Simulation summary

| compound | symmetry | system | functional | volume [Å³ per atom] | measured |
|---|---|---|---|---|---|
| MoW₂ZrN₄ | P3m1 | - | r2SCAN | 11 | - |
| CdZn3SeTe3 | Pmm2 | - | MACE-MPA-0 (machine-learned potential) | 30 | - |
| B₂AsSb | P4̄m2 | - | PBE | 16 | - |
| CoCaCl₅ | C2/c | - | PBE | 23 | - |
| SiGe | C2/c | at p = 2 GPa | GFN1-xTB (tight binding) | 23 | - |
| MoReSe4 | P-6m2 | - | rev-vdW-DF2 | 20 | - |
| TaSbO₅ | Pmc2₁ | - | PBEsol | 14 | - |
| NbMo | Cmmm | - | PBE | 17 | - |
| YInAlGaO6 | R3 | +0.5% biaxial strain in the (0001) plane | PBEsol | 11 | - |
| GaSc₃N₄ | P4/mmm | - | PET-OMat-S (machine-learned potential) | 11 | - |
| WC-type NbN | - | ε_[11̄00] = +2%, uniaxial | PET-MAD-S 1.6 (machine-learned potential) | 11 | unstrained NbN (P-6m2): volume 10.44 Å³/atom (diffraction) |
| GaIn₃N₄ | P4̄3m | - | GFN1-xTB (tight binding) | 16 | - |
| SnSiO₄ | P2₁/c | ε_[100] = -1%, uniaxial | PET-OMAD-S (machine-learned potential) | 10 | - |
| Pb₄SSe₂Te | Pm | - | rev-vdW-DF2 | 30 | - |
| Hf₃Si₃N₈ | Pm | - | PET-OMat-S (machine-learned potential) | 13 | - |
| Sn₂As₂O₇ | P2₁/c | - | PBE | 18 | - |
| Sn₂Sb₂Te₅ | P1̄ | ordered P1̄ structure with 50% unlike-atom pairs | PBEsol | 32 | - |
| Co₇Hf₄Ge₆ | Im3̄m | - | PBE | 14 | - |
| Ti8C5 | R-3m | +1% biaxial strain in the (0001) plane | PBEsol | 12 | - |
| GaIn₂BiO₆ | R3 | - | r2SCAN | 13 | - |
| alpha′-InAg₃ | Pm3̄m | - | AM05 | 18 | volume 17.79 Å³/atom (diffraction) |
| MoW₂Si₆ | C222 | - | PBEsol | 13 | - |
| MgCdHg2Te4 | Pmm2 | +1.5% uniaxial strain along [001] | PBE | 36 | - |
| ZnCuO₂ | R3m | - | PBE | 12 | - |